* AlSb in F-43m, +1.6% uniaxial strain along [110]: PBE+D3(BJ) energy relative to the unstrained structure 1.750 meV atom⁻¹, applied uniaxial stress (σ > 0 for tension) 1.207 GPa
* Fe2 S1 Se1 in #26: MACE-MPA-0 (machine-learned potential) mean atomic volume 13.7 Å³ per atom
* C3 Hf2 Ta1 in #139: DFT-PBEsol DOS within ~0.2 eV of E$_F$ 0.219 states/eV per atom
* Al2 S1 Se1, two-dimensional (2D) nanosheet, +2% in-plane biaxial strain: PET-OMat-S (machine-learned potential) (remark: without LO-TO splitting) ω$_{max}$(Γ) 445 cm⁻¹
* In1 Se1, two-dimensional (2D) nanosheet, uniaxially strained by +2% along a shortest lattice vector: DFT-HSE06 computed E$_{gap}$ 2.32 eV
* TaTiWMo in Pmmn, -1.5% uniaxial strain along [100]: MACE-MPA-0 (machine-learned potential) energy relative to the unstrained structure 3.076 meV atom⁻¹, applied uniaxial stress (σ > 0 for tension) -3.925 GPa
* Al2 Ba1 O6 Zr1 in #44: DFT-PBEsol conduction-band effective mass 1.44 m_e
* Cd1 S2 Zn1 in #156, ε$_{biax}$ = +1% in the (0001) plane: DFT-PBEsol mean atomic volume 22.2 Å³ per atom
* O6 Ru1 Sr2 Zr1 in #53: optB86b-vdW (remark: doubtful: it includes the strain energy of another functional's geometry) E$_{form}$ -2.78 eV atom⁻¹
* Co4 In1 Tl1 in #187: AM05 DOS within ~0.2 eV of E$_F$ 1.814 states/eV per atom, spin polarization near E$_F$ -67.57 %, maximum local spin moment 1.355 μ_B
* Sr2SnTiO6 in I4/m: DFT-PBEsol E$_{form}$ -2.81 eV atom⁻¹
* Cl3 Cs1 Pb1 in #160: HSE06@PBE computed E$_{gap}$ 2.49 eV
* Ga3AlO6 in R3, +1% biaxial strain in the (0001) plane: HSE06@PBE computed E$_{gap}$ 4.48 eV [lab value: Al0.5Ga1.5O3 (alloy, monoclinic beta, C2/m): band gap = 5.15 eV (film, XPS energy loss onset)]
* N5 Ta4 W1 in #187, +2% [0001] uniaxial strain: DFT-r2SCAN a-axis lattice constant 2.919 angstrom, unit-cell edge length c 14.67 angstrom, density 15.01 g/cm³, mean nearest-neighbour (NN) spacing 2.228 angstrom, smallest first-neighbour distance of nitrogen 2.212 angstrom, largest N–ligand distance in the first coordination shell 2.246 angstrom
* Ge6 Si5 Sn1 in #8, +1.2% [100] uniaxial strain: DFT-PBE (remark: doubtful: the gap is so narrow that the bands may be inverted) conduction-band effective mass 0.14 m_e
* Zr2CIn MAX phase in P63/mmc: revPBE mean atomic volume 18.8 Å³ per atom